At the PET-OMat-S (machine-learned potential) level, Mg2S3SeZn2 (space group P3m1) shows a direction-averaged lattice contribution to the thermal conductivity at room temperature of 10.30 W/m-K, a κ_L perpendicular to c at room temperature of 11.58 W/m-K, a κ_L along the c axis at room temperature of 7.729 W/m-K and an average κ_L at room temperature (isotopically pure) of 10.71 W/m-K.
According to MACE-MPA-0 (machine-learned potential), HLiLu2O3 (space group Immm) has a Hill shear modulus of 95.01 GPa, a modulus of elasticity (Hill average) of 230.0 GPa, a Poisson's ratio ν_H in the Hill approximation of 0.210, a v_L (polycrystal) of 5.154 km s⁻¹, a v_t (polycrystal) of 3.122 km s⁻¹ and a Θ_D (elastic) of 478.8 K.
At the SevenNet-l3i5 (machine-learned potential) level, Ge7Pd5 (space group I4mm) shows a bulk modulus B_0 of 110 GPa.
At the PBEsol+D3 level, Sr2AuN (space group R-3m) shows an enthalpy of formation of -0.67 eV/atom.
At the r2SCAN meta-GGA level, ordered Sc0.5In0.5N (space group Pmmn) (remark: doubtful) shows a hole effective mass m_h* harmonically averaged over directions of 0.595 m₀.
According to GGA-PBEsol, half-Heusler BiNiY (4 GPa) (remark: doubtful: the gap is so narrow that the bands may be inverted) has a hole effective mass m_h* harmonically averaged over directions of 0.208 m₀. As measured, BiNiY (F-43m) at ambient pressure has a hole mass of 0.4 m_e (powder, 300 K, density-of-states mass from Seebeck and Hall data).
At the GGA-PBEsol level, CaO4Ru (space group I41/a) ((001) in-plane biaxial strain of -0.5%) shows a magnetization M of 0.00 μB/atom.
At the PET-OMat-S (machine-learned potential) level, Pd7Ti (space group Fm-3m) ((001) plane strained biaxially by +3%, remaining dimensions unchanged) shows an E_strain of 28.35 meV atom⁻¹ and a half-trace of the in-plane stress tensor (compression negative) of 9.260 GPa.
According to DFT-LDA, CaBi2 (space group P21/m) (on the lattice of CaSb2) (remark: without LO-TO splitting) has a highest-frequency Γ mode without LO–TO splitting of 210 cm^-1.
At the GGA-PBEsol level, LaS4Tl2Y (space group P2/m) ((001) in-plane biaxial strain of +1.6%) shows a lowest zone-center optical phonon frequency (negative if imaginary) of 34.17 cm^-1, an average high-frequency dielectric constant of 7.357 and a mean long-wavelength refractive index of 2.712.
At the r2SCAN meta-GGA level, baddeleyite-type O2Ti (space group P21/c) ((001) in-plane biaxial strain of -1.5%) shows a lowest zone-center optical phonon frequency (negative if imaginary) of 130.1 cm^-1.
At the GGA-PBEsol level, KTe2Y (space group P-3m1) shows a lowest zone-center optical phonon frequency (negative if imaginary) of 82.32 cm^-1, an average high-frequency dielectric constant of 6.867, a direction-averaged lattice contribution to the thermal conductivity at room temperature of 2.597 W/m-K, a κ_L perpendicular to c at room temperature of 3.059 W/m-K, a κ_L along the c axis at room temperature of 1.673 W/m-K and an average κ_L at room temperature (isotopically pure) of 2.634 W/m-K.
At the GGA-PBEsol level, NiSi2Zr2 (space group Immm) shows a Θ_D (elastic) of 545.5 K.
At the PBEsol on HSE06 bands + spin-orbit coupling level, Mg3BN3 (space group P4/mmm) shows a one-third of the trace of the electron mobility tensor at room temperature of 177.1 cm² V⁻¹ s⁻¹, a mobility of electrons within the basal plane at room temperature of 213.4 cm² V⁻¹ s⁻¹, a c-axis component of the electron mobility tensor at room temperature of 104.6 cm² V⁻¹ s⁻¹, an average electron mobility μ_e parallel to the strain plane at room temperature of 213.4 cm² V⁻¹ s⁻¹ and a μ_e at room temperature (⊥ strained plane) of 104.6 cm² V⁻¹ s⁻¹.
At the GGA-PBEsol level, GaGeSr2 (space group Amm2) (in the Ca2GaGe lattice) (remark: doubtful) shows a λ_e-ph of 0.334 and an electronic MFP λ_e (T = 300 K) of 3.557 nm.
At the HSE06 hybrid DFT level, CoNiRu4 (space group P4/mmm) shows a theoretical bandgap energy of 0.00 eV.